Simulation summary

Experiment gives AuYGe (P63mc) a volume of 20.52 Å³/atom (diffraction). At the r2SCAN level, hexagonal AuYGe (P-62m, no. 189) shows a volume of 20 Å³ per atom.
According to r2SCAN, cubic Cs3N4H12F3 (I-43d, no. 220) has a volume of 12 Å³ per atom.
According to r2SCAN+rVV10, C16H9F4IN4O (P-1) has a volume of 11 Å³ per atom.
According to r2SCAN, Pt2AuIn2 (P4/mbm) has a volume of 19 Å³ per atom.